In the lab, unstrained CsMn2P2 (I4/mmm) shows an ordered moment of 2.94 μB (for Mn, 3.5 K, neutron powder diffraction).
Task: estimate the DFT-LDA result for CsMn$_{2}$P$_{2}$ (I4/mmm) (biaxially strained by +0.8% in the (001) plane).
Answer: density of states within about 0.2 eV of the Fermi level 0.637 states/eV per atom, spin polarisation near the Fermi level -68.14 %, largest spin moment on one atom 1.941 μB, energy relative to the unstrained cell 1.226 meV/atom and mean in-plane stress, positive in tension 1.024 GPa